Y3InN4 (R-3m), +1.2% biaxial strain in the (0001) plane
functional: PBE
energy relative to the unstrained cell: 4.490 meV/atom
mean in-plane stress, positive in tension: 4.116 GPa

LuTiAl2O6 (P4/mmm)
functional: MACE-MPA-0 (machine-learned potential)
remark: without LO-TO splitting
highest zone-center phonon: 842 cm-1

Ga3B3N4Sb2 (P3m1)
functional: rev-vdW-DF2
volume: 14.8 Å³/atom

LiNbO3 (R-3c), at 12 GPa
functional: HSE06@PBE
calculated band gap: 4.68 eV
lab value: LiNbO3 (R3c) at ambient pressure: optical gap = 3.9 eV (single crystal)

PtNiAl3 (P3m1)
functional: PBE
density of states within about 0.2 eV of the Fermi level: 0.215 states/eV per atom
Drude plasma energy (mean over directions): 5.290 eV
Drude plasma energy (in the basal plane): 5.698 eV
Drude plasma energy (along c): 4.360 eV
resistivity times mean free path, ρλ (mean over directions): 15.88 10⁻¹⁶ Ω m²
resistivity times mean free path, ρλ (in the basal plane): 13.63 10⁻¹⁶ Ω m²

RuPt (R-3m)
functional: r2SCAN
density of states within about 0.2 eV of the Fermi level: 1.329 states/eV per atom
mean Fermi velocity: 4.587 10⁵ m/s

TaSi4C5 (R3m)
functional: PET-OMat-S (machine-learned potential)
volume: 11.2 Å³/atom

LiCaAlF6 (P-31c)
functional: HSE06@PBE
calculated band gap: 9.87 eV
lab value: band gap = 12.65 eV (single crystal, synchrotron VUV reflection and luminescence excitation spectra)

HgZn4S5 (I-4m2)
functional: LDA
formation energy: -0.80 eV/atom

PbSi2N4 (Cc)
functional: HSE06@PBE
calculated band gap: 1.92 eV

Li4AlTaO6 (Amm2), -3% biaxial strain in the (100) plane
functional: PET-MAD-S 1.6 (machine-learned potential)
energy relative to the unstrained cell: 8.879 meV/atom
mean in-plane stress, positive in tension: -4.754 GPa

TiSiC2 (P3m1)
functional: PBEsol0
calculated smallest direct gap: 2.145 eV